Computed values

- rhombohedral BaCa2Mg9 (R-3m): r2SCAN (remark: doubtful: it includes the strain energy of another functional's geometry) formation energy from the elements -0.10 eV/atom
- clinocervantite (antimony dioxide): GAM atomic volume 13.5 Å³/atom [measured: volume 12.66 Å³/atom (diffraction)]
- TaRh (P4/nmm): PBEsol+SOC electronic density of states near the Fermi level (within about 0.2 eV) 0.881 states/eV per atom
- orthorhombic EuCoO3(100) slab (Pnma), 10.6 Å thick: r2SCAN (remark: doubtful) WF 5.06 eV